compound; space group; case; functional; remark; result; measured
Hf2SnS4Te2; P3m1; biaxially strained by -2.4% in the (0001) plane, cell otherwise fixed; HSE06+D3(BJ); -; mean density of states in a window of roughly ±0.2 eV centred on EF 0.162 states/eV per atom; -
GaB3N4; Imm2; -; HSE06@PBE; -; theoretical band-gap energy 2.95 eV; -
A15 Ti3Ir; -; ε = +2% along [001], all other strain components zero; r²SCAN+SOC; -; "mean density of states in a window of roughly ±0.2 eV centred on EF 1.256 states/eV per atom; E(ε) − E(0) 3.582 meV per atom; axial stress under uniaxial loading (tensile positive) 3.741 GPa"; -
C12H4F4I2O2; P-1; -; r²SCAN+D3(BJ); -; "polycrystalline shear modulus in the Voigt-Reuss-Hill approximation 4.24 GPa; isotropic Young's modulus in the Voigt–Reuss–Hill (VRH) scheme 11.18 GPa; VRH Poisson's ratio 0.318"; -
Au5AgSb; P4/mmm; biaxially strained by -4.5% in the (100) plane, cell otherwise fixed; vdW-DF; -; "mean density of states in a window of roughly ±0.2 eV centred on EF 0.374 states/eV per atom; E(ε) − E(0) 61.47 meV per atom; average in-plane normal stress (+ tensile, − compressive) -11.58 GPa"; -
Cu4As6N12O; I-43m; same cell size and shape as Cu4P6N12O; GGA-PBEsol; -; mean density of states in a window of roughly ±0.4 eV centred on EF 0.453 states/eV per atom; -
SiSe2 (silicon diselenide); P-3m1; +0.75% equibiaxial strain in (0001); r²SCAN+D3(BJ); -; "hole effective mass (harmonic mean over directions) 0.382 m_e; E(ε) − E(0) 1.524 meV per atom; average in-plane normal stress (+ tensile, − compressive) 1.492 GPa"; -
C13H6F3I2N; P2_12_12_1; at a pressure of 2 GPa; HSE06+D3; -; average electron effective mass 3.20 m_e; -
YWAs3; P2_1/m; -0.5% equibiaxial strain in (001); rSCAN; -; theoretical band-gap energy 0.00 eV; -
V3Nb2; R-3m; -; BEEF-vdW; -; atomic volume 15.4 A^3/atom; -
NbTiPt2S8; C2/m; -; HSE12; -; theoretical band-gap energy 0.00 eV; -
Se; Pm-3m; -; GGA-PBEsol; -; theoretical band-gap energy 0.00 eV; Se (grey selenium): band gap = 1.8 eV (300 K)
CaPdAs; P-6m2; -; PET-MAD-S 1.6 (machine-learned potential); -; B0 62 GPa; -
SrScAlSe4; P4/nbm; -; HSE; -; atomic volume 28.8 A^3/atom; -
K2Ca2SbBi; P4mm; -; LDA; -; Debye temperature derived from elastic moduli 162.4 K; -
parascandolaite (potassium magnesium fluoride); -; -; GGA-PBEsol; -; atomic volume 12.7 A^3/atom; volume = 12.70 Å³/atom (diffraction)
HfCo6Ge6; P6/mmm; -; MS0; doubtful: it includes the strain energy of another functional's geometry; formation energy from the elements -0.36 eV atom⁻¹; -
In2Al3As3Sb2; Imm2; -; GGA-PBEsol; without LO-TO splitting; highest optical phonon frequency at Γ 345 cm-1; -
AgCdCO3H; P-6m2; -; GGA-PBEsol; -; theoretical band-gap energy 1.56 eV; -
H2FeO2; C2/m; -; rev-vdW-DF2; not the ground state; atomic volume 8.2 A^3/atom; H2FeO2 (Cmcm): volume = 7.45 Å³/atom (diffraction)
CsLiHgTe2; I-4m2; -; MS0; -; average electron effective mass 0.15 m_e; -
MnGaGe; P4/nmm; +3.6% equibiaxial strain in (001); GGA-PBEsol; -; perpendicular strain ε⊥ along the (001) normal -2.225 %; -
InCu5Sn2; Pmm2; -; GGA-PBEsol; -; mean density of states in a window of roughly ±0.2 eV centred on EF 0.294 states/eV per atom; -
TiIn3C3; P6_3/mmc; -; HSE; doubtful: a missing or small moment may come from starting with too little spin, or none; mean density of states in a window of roughly ±0.4 eV centred on EF 0.324 states/eV per atom; -